Calculated properties

At the DFT (PBEsol) level, FeCo4 (C2/m) (+3% uniaxial strain along [100]) shows a volume of 10.7 Å³/atom.
According to DFT (PBE), Cd3Hg3SSe5 (P3m1, trigonal) has a volume of 29.6 Å³/atom.
According to PBE+D3(BJ), LuS (P63/mmc) has a volume of 19.3 Å³/atom. In the lab, LuS (Fm-3m) shows a volume of 18.82 Å³/atom (diffraction).
At the DFT (r2SCAN) level, ordered Ge0.5Si0.5O2 (Fmmm, orthorhombic) (P = 4 GPa) shows a volume of 18.7 Å³/atom.
At the GFN1-xTB (tight binding) level, SnSi3CGe3 (Cm, monoclinic) (-1% uniaxial deformation along [100]) shows a volume of 20.0 Å³/atom.
At the PET-OMat-S (machine-learned potential) level, BaFe2HfO6 (P4/mmm, tetragonal) shows a volume of 12.0 Å³/atom.
According to GFN1-xTB (tight binding), Ti4VCN4 (R3m, rhombohedral) (+0.5% uniaxial deformation along [0001]) has a volume of 8.8 Å³/atom.
According to DFT (PBEsol), CuBO2 (P21/c, monoclinic) has a volume of 11.1 Å³/atom.